First-principles data

formula	space group	case	theory	remark	result	experimental value
Mn3Pt	Pm-3m, no. 221	-	GGA-PBEsol	not the ground state	electronic density of states near the Fermi level (within about 0.2 eV) 1.206 states/eV per atom; spin polarization ratio near the Fermi energy 15.64 %; Hill shear modulus 194.0 GPa; VRH-averaged elastic modulus E 476.9 GPa; second-order elastic constant C11 471.6 GPa; second-order elastic constant C12 204.4 GPa	-
ordered Ga0.8Al0.2As	Cm, no. 8	-	GFN1-xTB (tight binding)	without LO-TO splitting	maximum zone-center phonon frequency (no LO-TO splitting) 325 cm⁻¹	-
ordered In0.75Al0.25N	Cm, no. 8	+1.5% biaxial strain in the (001) plane	TPSS	doubtful: the gap is so narrow that the bands may be inverted	effective mass of electrons 0.04 m0	-
ordered Si2.5Ge0.5N4	Pm, no. 6	-3% biaxial strain in the (001) plane	GFN1-xTB (tight binding)	-	effective mass of electrons 0.78 m0	-
TiTa7Al2C6	P3m1, no. 156	-	r²SCAN	-	volume 12.7 Å³ per atom	-
Ti4Co3Ni5Sn4	P-43m, no. 215	-	SevenNet-0 (machine-learned potential)	without LO-TO splitting	maximum zone-center phonon frequency (no LO-TO splitting) 212 cm⁻¹	-
PtReSe4	P2/m	-	r2SCAN+rVV10	-	electronic density of states near the Fermi level (within about 0.2 eV) 0.542 states/eV per atom	-
Mo3Ir	Pmm2, no. 25	on the lattice of Ru3Ir	DFT-LDA	-	electronic density of states near the Fermi level (within about 0.2 eV) 1.028 states/eV per atom	-
GeSiO4	P321	-	PBEsol+D3(BJ)	-	computed smallest valence-to-conduction band gap at the same k-point 3.645 eV	-
wurtzite CdS	-	-1% biaxial strain in the (10-10) plane	vdW-DF-cx	-	volume 25.1 Å³ per atom	unstrained CdS (P63mc): volume = 25.12 Å³/atom (diffraction)
NbMoCo6	P-6m2	-	WC	-	electronic density of states near the Fermi level (within about 0.2 eV) 0.991 states/eV per atom	-
ordered CsCdCl1.5I1.5	P-4m2, no. 115	-	GGA-PBE	-	formation energy from the elements -1.26 eV atom⁻¹	-
CaMgNb2P4	P4/mmm	-	WC	doubtful	electronic density of states near the Fermi level (within about 0.2 eV) 0.356 states/eV per atom	-
perovskite KZnF3	Pm-3m, no. 221	-2.25% uniaxial strain along [001]	PET-OMat-S (machine-learned potential)	-	volume 14.0 Å³ per atom	unstrained KZnF3 (Pm-3m): volume = 13.29 Å³/atom (diffraction)
Mn3Ga	Pm, no. 6	-	GGA-PBEsol	-	net magnetization 0.00 μB per atom	Mn3Ga (D0_22, I4/mmm): saturation moment per atom = 0.1 μB
ordered NiGe0.5Si0.5	P2_1/m, no. 11	-	r²SCAN	-	electronic density of states near the Fermi level (within about 0.2 eV) 0.270 states/eV per atom	-
ordered Hf0.75Zr0.25N	Cmmm, no. 65	-	PET-MAD-S 1.6 (machine-learned potential)	-	volume 11.8 Å³ per atom	-
Li2AuSn	F-43m, no. 216	+1.2% biaxial strain in the (111) plane	SevenNet-l3i5 (machine-learned potential)	-	volume 17.8 Å³ per atom	unstrained Li2AuSn (F-43m): volume = 16.68 Å³/atom (diffraction)
A15 V3Sn	Pm-3n, no. 223	+0.5% biaxial strain in the (001) plane	GGA-PBE	-	computed energy band gap 0.00 eV	unstrained V3Sn (A15, Pm-3n): band gap = 0 eV (a metal, no gap)
Ti2CrN3	Immm	-	SevenNet-l3i5 (machine-learned potential)	-	formation energy from the elements -1.29 eV atom⁻¹	-
Ga3TeSeS	-	sheet, +1.5% biaxial strain in its plane	GGA-PBE	-	orientationally averaged effective hole mass (harmonic average) 2.189 m0	-
YPdTlO4	I4mm	on the lattice of YPdInO4	GGA-PBE	doubtful	electronic density of states near the Fermi level (within about 0.2 eV) 0.077 states/eV per atom	-
Ba2Ag2PBi	P-6m2	+1.5% biaxial strain in the (11-20) plane	r2SCAN+D3(BJ)	-	computed energy band gap 0.00 eV	-
CuAuTe	Cmcm, no. 63	-	optB88-vdW	-	electronic density of states near the Fermi level (within about 0.2 eV) 0.229 states/eV per atom	-